{"compound": "inverse trirutile Cr2TeO6", "system": "biaxially strained by +1.5% in the (001) plane", "method": "DFT-PBE", "remark": "not the ground state", "net spin moment [μB per atom]": 0.67}
{"compound": "Ag2CuSn", "space_group": "Pmm2", "system": "+1% biaxial strain in the (001) plane", "method": "DFT-PBE", "longest Cu bond length in the first coordination shell [angstrom]": 3.036, "strain perpendicular to the (001) plane [%]": -1.117}
{"compound": "Li5EuIn", "space_group": "#62", "method": "PBE+U", "lattice parameter a [angstrom]": 9.519, "length of lattice vector b [angstrom]": 5.677, "unit-cell parameter c [angstrom]": 11.69}
{"compound": "Zn2GeSiN4", "space_group": "#7", "system": "biaxially strained by +0.5% in the (100) plane", "method": "DFT-PBE", "lattice parameter a [angstrom]": 5.147, "length of lattice vector b [angstrom]": 6.436, "unit-cell parameter c [angstrom]": 5.414, "density [g cm⁻³]": 5.324, "mean nearest-neighbour (NN) spacing [angstrom]": 1.863, "shortest Zn–X distance (X in the first shell) [angstrom]": 2.040}
{"compound": "Zr2GaS3", "space_group": "#164", "system": "under an applied pressure of 0.5 GPa", "method": "DFT-PBEsol", "N(E) within ~0.2 eV of EF [states/eV per atom]": 0.289}
{"compound": "Ag3CdNiSe4", "space_group": "#215", "system": "+1% strain along [001], no Poisson relaxation", "method": "DFT-PBE", "net spin moment [μB per atom]": 0.12}
{"compound": "InGaNSb", "space_group": "R3m", "method": "DFT-PBEsol", "volume per atom [Å³ per atom]": 21.8}
{"compound": "GaAl2N3", "space_group": "P3m1", "system": "+1% biaxial strain in the (0001) plane", "method": "GW (G₀W₀@PBE)", "computed band-gap energy [eV]": 4.09, "observed": "GaAl2N3 (alloy, P63mc): band gap = 4.87 eV (film, optical transmittance and reflectance)"}